Simulation summary

TmMn₂O₆ in P-31m
functional: DFT-r2SCAN
volume: 11 Å³/atom

(110) Sr₂SnSe₄ surface in Ama2
functional: r2SCAN+rVV10
valence band maximum below the vacuum level: 6.2 eV

Na₃ScF₆ in P2₁/c
functional: DFT-HSE06
calculated energy gap: 9.4 eV

Zn₂Sn₂AsP₃ in C2, temperature: 300, mass of: Zn, mass: 9.0
functional: Boltzmann equation in r2SCAN, with Zn's mass set to 9
orientation-averaged phonon thermal conductivity at 300 K from the Boltzmann transport equation using r²SCAN and a modified mass for one element: 22.40 W m⁻¹ K⁻¹
phonon thermal conductivity κ_ph in the highest-κ direction at 300 K, from the Boltzmann equation with r2SCAN and a modified mass for one element: 23.65 W m⁻¹ K⁻¹
lowest directional κ_L at 300 K (r2SCAN, phonon BTE, mass of one element altered): 20.96 W m⁻¹ K⁻¹
ratio of maximum to minimum directional lattice thermal conductivity at 300 K from the Boltzmann transport equation with r2SCAN and an altered atomic mass for one element: 1.13
orientationally averaged lattice thermal conductivity κ_l at 300 K with monoisotopic elements and mass substitution on one species (Peierls–Boltzmann equation, r2SCAN): 24.36 W m⁻¹ K⁻¹
mean relative phonon linewidth at 300 K (BTE, r2SCAN, one element's mass changed): 0.48 %

Zr₃Ni₄As₄ in Immm, spin-orbit: if heavy
functional: r2SCAN with the coupling to phonons
Sommerfeld coefficient γ (r2SCAN, SOC-corrected where applicable): 12.87 mJ/(mol K²)

HfNbC₂ in R-3m
functional: DFT-r2SCAN
ΔH_f: -0.9 eV/atom

BiThTe in P4/nmm
functional: r2SCAN+rVV10, with independent particles
k_film(193 nm): 2.49
index of refraction of the film at 193 nm: 1.40

Ba₂Hg₃Sn in Cm
functional: r2SCAN+rVV10
modulus of rigidity: 20 GPa
tensile modulus: 50 GPa

PbGe₃Se₄ in Pm
functional: strained cells' levels (r2SCAN, without spin-orbit coupling)
valence-band deformation potential: 3.6 eV

Ir₅Pt in P4/mmm
functional: DFT-r2SCAN
K_0: 356 GPa

BaTi₄O₉ in Pmmn
functional: Boltzmann equation in the hybrid HSE06
relative weight of the Wigner coherence term in κ_lat at 300 K (BTE with the HSE06 hybrid functional): 31.85 %
ratio of largest to smallest principal lattice thermal conductivity at 300 K from the phonon Boltzmann equation at the HSE06 level: 2.18
HSE06 lattice thermal conductivity along the least conductive direction at 300 K: 1.54 W m⁻¹ K⁻¹
average fractional linewidth Γ/ω at T = 300 K from the HSE06 phonon BTE: 4.42 %
mean phonon thermal conductivity at 300 K from Boltzmann transport with the HSE06 hybrid functional: 2.27 W m⁻¹ K⁻¹
experimental value: thermal conductivity 0.02 W/(cm K) (ceramic, 298 K)

LiLuF₄ in I4₁/a
functional: r2SCAN, at 300 K with vibrations
V(300 K) from r2SCAN with phonon contributions: 11.63 Å³/atom

SrBiO2Cl in Cmcm
functional: r2SCAN+rVV10
lattice thermal conductivity along the most conductive direction at 300 K (BTE, r2SCAN): 6.28 W m⁻¹ K⁻¹

Ba₅Bi₃F in I4/mcm
functional: r2SCAN+rVV10
magnetic moment per atom: 0.0 Bohr magnetons per atom

MnFe₃ in Pm-3n
functional: Meep, on r2SCAN
wire-grid PER at 193 nm: 11.9 dB
pass-axis transmittance of the wire grid at 193 nm: 27 %

α-NaVO3 in C2/c
functional: DFT-HSE06
calculated energy gap: 4.9 eV
experimental value: band gap 3.1 eV (powder, 295 K, diffuse reflectance)

LaMg2P2 in P-3m1, (10-12) surface
functional: DFT-r2SCAN
surface energy γ: 0.8 J/m2

Cu₂Zn₃Sb₄O₁₆ in P1
functional: perturbation theory (r2SCAN+U)
high-frequency dielectric constant used as input to AMSET: 5.6

Ti₃Sn₇O₂₀ in Cmmm
functional: DFT-HSE06
lattice contribution to the a-axis thermal conductivity at 300 K (HSE06 + BTE): 15.20 W m⁻¹ K⁻¹
lattice thermal conductivity κ_b at 300 K from HSE06 BTE calculations: 14.34 W m⁻¹ K⁻¹
c-axis κ_l at T = 300 K obtained by solving the BTE at the HSE06 level: 18.36 W m⁻¹ K⁻¹
phonon mean free path at 50% cumulative lattice thermal conductivity at 300 K (BTE, HSE06): 52.9 nm
HSE06-BTE average κ_lat at 300 K with no isotope scattering: 16.31 W m⁻¹ K⁻¹
HSE06-BTE ratio of four-phonon to total scattering for heat-conducting modes at T = 300 K: 4.0 %

CuAs₂O₆ in C2/c
functional: r2SCAN+U
calculated smallest valence-to-conduction band separation at the same k-point: 2.18 eV

Ti₂V₂O₇ in P-1, temperature: 300, mass of: V, mass: 99.4
functional: Boltzmann equation in r2SCAN+U, with V's mass set to 99.4
average phonon linewidth-to-frequency ratio at 300 K from the r2SCAN+U Boltzmann transport equation with the mass of one element modified: 1.70 %
interband tunnelling share of the lattice thermal conductivity at 300 K (Boltzmann equation, r²SCAN+U, modified mass for one element): 6.00 %
ratio of four-phonon to total scattering for heat-transporting modes at T = 300 K in an r2SCAN+U BTE calculation with the mass of one atomic species altered: 3.0 %
Λ_50 at 300 K (phonon BTE, r2SCAN+U, mass of one element changed): 67.7 nm

Sr3Cu4Ge4 in Immm
functional: DFT-r2SCAN
r2SCAN superconducting coherence length in the clean limit: 1917 nm
intrinsic London penetration depth calculated with r²SCAN: 60 nm
λ_ep⟨(ħω)²⟩ with the r²SCAN functional: 86 meV²
Allen-Dynes logarithmic average frequency ω_ln calculated with the r2SCAN functional: 11.5 meV

Gd₃GaO in Pm-3m
functional: DFT-HSE06
remark: without scattering by electrons or spins, k-mesh untested; metallic, and in good metals electrons carry most of the heat; the lattice part leaves out scattering by electrons, so may be too high
lattice contribution to the a-axis thermal conductivity at 300 K (HSE06 + BTE): 4.44 W m⁻¹ K⁻¹
lattice thermal conductivity κ_b at 300 K from HSE06 BTE calculations: 4.44 W m⁻¹ K⁻¹
c-axis κ_l at T = 300 K obtained by solving the BTE at the HSE06 level: 4.44 W m⁻¹ K⁻¹
HSE06-BTE average κ_lat at 300 K with no isotope scattering: 4.50 W m⁻¹ K⁻¹
highest principal lattice thermal conductivity at 300 K from the Peierls–Boltzmann equation with the HSE06 hybrid functional: 4.44 W m⁻¹ K⁻¹

Na₂CN₂ in C2/m
functional: DFT-r2SCAN
K_0: 48 GPa

BaLuAgSe₃ in Cmcm
functional: r2SCAN+rVV10
modulus of rigidity: 29 GPa
tensile modulus: 72 GPa

Cu2NiSiO5 in C2/m
functional: r2SCAN+U, with HSE06's ε∞
static dielectric constant: 8

LuNbN₂ in P6₃/mmc
functional: DFT-HSE06
calculated smallest valence-to-conduction band separation at the same k-point: 0.72 eV

scheelite ScVO₄
functional: DFT-r2SCAN
lattice thermal conductivity along the most conductive direction at 300 K (BTE, r2SCAN): 6.10 W m⁻¹ K⁻¹

ceria (CeO₂)
functional: DFT-HSE06
magnetic moment per atom: 0.0 Bohr magnetons per atom

Ca₂YW₂O₈(AsO₄) in I4₁/a
functional: r2SCAN+rVV10
crystal density: 6.02 g/cm³
energy relative to the most stable decomposition products: -7 meV/atom
atomisation energy per atom: 6.33 eV/atom
experimental value: density 5.95 g/cm³ (paraniite-(Y), single crystal, calculated from X-ray cell)

CuHg₂BSe₄ in I-42m
functional: DFT-HSE06
calculated smallest valence-to-conduction band separation at the same k-point: 0.85 eV

Ge4SbTe5 in Immm
functional: r2SCAN+rVV10, for the best-conducting or the mean polarisation
remark: above a zero of ε1 at 0.79 eV that is too damped to count
E_pl of the lowest plasmon mode (best-conducting or average polarization): 5.73 eV